crystal, symmetry, system, functional, average volume per atom [A^3/atom], measured
PbB2Te4, I422, -, AM05, 26.9, -
Mg2Pd5Ag3Au2, Cm, at 5 GPa, WC, 15.4, -
TiCuAg, P6/mmm, -, EAM (force field), 16.2, -
RbCl2, I4/mmm, +1.5% isotropic strain within the (110) plane, DFT-PBEsol, 35.2, -
YNaPb2S4, P2/m, -, DFT-PBEsol, 23.7, -
GeSe2, I-42d, 2 GPa, DFT-r2SCAN, 25.7, -
Sc3Ir2Ag3, P-62m, -, DFT-r2SCAN, 18.4, -
KAgH3, I4/mmm, -, WC, 12.5, -
GeTe2, I-42d, -, DFT-PBEsol, 31.9, -
FePt6Pd, I4/mmm, -, EAM (force field), 14.4, -
C14H12N2O4, P-1, at 3 GPa, r2SCAN+D3(BJ), 7.8, "C14H12N2O4 (P-1) at ambient pressure: volume = 9.71 Å³/atom (173 K, diffraction)"
ZrMn6Ge6, P6/mmm, 120° spin configuration, DFT-PBEsol, 13.5, ZrMn6Ge6 (P6/mmm): volume = 14.27 Å³/atom (diffraction)
NbMo, Pm-3m, -, AM05, 16.2, -
LuHfN2, R-3m, -, DFT-r2SCAN, 12.3, -
Ti2ZrRuN4, P-6m2, 6 GPa, OFR2, 10.2, -
Pb2CdSnTe4, P2/m, -, LAK, 34.9, -
FePtNi3, Imm2, -, DFT-r2SCAN, 11.9, -
InPS2, R-3m, -, DFT-r2SCAN, 22.7, -
Au2CuZrTe4, I-42m, -, r2SCAN+SOC, 30.3, -
FeGaAl, I4mm, at 4 GPa, PET-OMat-S (machine-learned potential), 12.6, -
Ir3Pb4, R-3m, -, MACE-MPA-0 (machine-learned potential), 23.0, -
LaNiBi, P63/mmc, -, DFT-r2SCAN, 25.0, -
CoNiAs, F-43m, -, DFT-PBEsol, 12.8, -
HfZr2VS8, C222, -, DFT-PBEsol, 21.4, -